rhombohedral ordered AlAs0.375Sb0.625 [R3m] | r²SCAN | ΔH_f -0.36 eV/atom
CdHgZn2Te2Se2 [P1], on the lattice of MgHgZn2Te2Se2 | r²SCAN | hole effective mass m_h* harmonically averaged over directions 0.177 m_e
monoclinic O7 P2 Zn2 [P21/c] | r²SCAN | ΔH_f -2.18 eV/atom; vs measured: O7 P2 Zn2 (C2/c): formation enthalpy = -600 kcal/mol, or -2.365 eV/atom (single crystal, 298.15 K)
tetragonal Cu1 Pt1 Zr4 [I422], -1% biaxial strain in the (100) plane | r²SCAN | electronic DOS in a window of about ±0.2 eV centered on the Fermi energy 0.994 states/eV per atom | E_strain 1.822 meV atom⁻¹ | average in-plane normal stress (+ tensile, − compressive) -1.398 GPa
NbCo2 [P63/mmc] | r²SCAN | electronic DOS in a window of about ±0.4 eV centered on the Fermi energy 1.317 states/eV per atom | spin polarisation near the Fermi level -11.71 % | largest local spin magnetic moment μ_spin 1.498 μ_B
orthorhombic O1 Si1 Sr3 [Pnma], +2.25% shear strain between [010] and [001] | HSE06 | calculated minimum direct band gap 0.840 eV; vs measured: O1 Si1 Sr3 (Pnma): optical gap = 0.84 eV (from a Tauc plot for a direct gap, at room temperature, by diffuse reflectance, on a pressed powder)
triclinic C10H6S2 [P-1], at 2 GPa | rVV10 | calculated energy band gap 2.09 eV
hexagonal Al1 C1 W2 [P63/mmc] | PBEsol | elastic stiffness coefficient c33 371.6 GPa | elastic stiffness coefficient c44 139.9 GPa | isotropic Poisson ratio (VRH) 0.292 | longitudinal wave speed c_L in a polycrystal 5.316 km/s | transverse sound velocity v_t of the polycrystalline aggregate 2.882 km/s | elastic-constant Debye temperature T_D 406.5 K
Pd2F5 [C2/c] | PBEsol | electronic DOS in a window of about ±0.4 eV centered on the Fermi energy 0.513 states/eV per atom
Al2SSe2 [P-3m1] | r2SCAN+D3(BJ) | density ρ 3.948 g/cm³ | mean distance to the closest neighbouring atom 2.462 angstrom | unit cell dimension a 3.594 angstrom | average distance from the Al site to its 6 nearest neighbors 2.535 angstrom
rock-salt CdTe [Fm-3m], -0.75% biaxial strain in the (111) plane | PET-MAD-S 1.6 (machine-learned potential) | E_strain 0.875 meV atom⁻¹ | average in-plane normal stress (+ tensile, − compressive) -0.672 GPa
cubic Co4 Cu1 In1 [F-43m], spins tetrahedral | r²SCAN (remark: doubtful) | ΔE with respect to the parallel-spin start 288.8 meV per Co atom
Cd2InBiO6 [R3] | r²SCAN | hole effective mass m_h* harmonically averaged over directions 2.146 m_e
orthorhombic As3 B6 In1 N4 [Imm2], -1.6% biaxial strain in the (010) plane | r²SCAN | unit cell dimension a 2.996 angstrom | unit-cell parameter b 3.073 angstrom | c lattice constant 30.54 angstrom | density ρ 5.439 g/cm³ | mean distance to the closest neighbouring atom 1.807 angstrom | minimum first-shell distance around In 2.115 angstrom
orthorhombic ordered TiBr2.5Cl0.5 [Amm2] | r²SCAN (remark: doubtful: it includes the strain energy of another functional's geometry) | ΔH_f -1.63 eV/atom
CaNiSi3 [Cmmm] | PET-OMat-S (machine-learned potential) | Hill shear modulus 61.14 GPa | polycrystalline Young's modulus (Hill) 150.5 GPa | isotropic Poisson ratio (VRH) 0.231 | longitudinal wave speed c_L in a polycrystal 6.962 km/s | transverse sound velocity v_t of the polycrystalline aggregate 4.119 km/s | elastic-constant Debye temperature T_D 529.7 K
MgZnLa2In2 [Cmme] | r²SCAN | density ρ 5.942 g/cm³ | mean distance to the closest neighbouring atom 3.046 angstrom | unit cell dimension a 6.447 angstrom | unit-cell parameter b 16.11 angstrom | c lattice constant 6.425 angstrom
triclinic C14H4Te12 [P-1], on the lattice of C14H4Se12 | r²SCAN | electronic DOS in a window of about ±0.4 eV centered on the Fermi energy 0.123 states/eV per atom
monoclinic Hg2 Mg1 Mn2 Te5 [Cm], spins ferromagnetic | r²SCAN | unit cell dimension a 15.08 angstrom | unit-cell parameter b 4.594 angstrom | c lattice constant 11.18 angstrom | density ρ 5.787 g/cm³ | mean distance to the closest neighbouring atom 2.767 angstrom | interaxial angle β in the conventional cell 119.5 degrees
orthorhombic Al4 N1 P2 Sb1 [Amm2], +1.5% shear strain between [010] and [001] | PET-OMat-S (machine-learned potential) | E_strain 0.767 meV atom⁻¹ | tangential stress 0.792 GPa
orthorhombic Ge2 Ni4 Si2 Ti3 [Immm], -1% biaxial strain in the (001) plane | PBEsol | atomic volume 12.9 A^3/atom
orthorhombic Au2 Cu1 [Cmcm], +2% biaxial strain in the (001) plane | PBEsol | atomic volume 15.4 A^3/atom
monoclinic C4H3N3 [Pc] | rVV10 (remark: doubtful) | conduction-band effective mass 3.20 m_e
HfOS [P213], +3% uniaxial strain along [001], other dimensions held | PBEsol (remark: without LO-TO splitting) | ω_max(Γ) 578 1/cm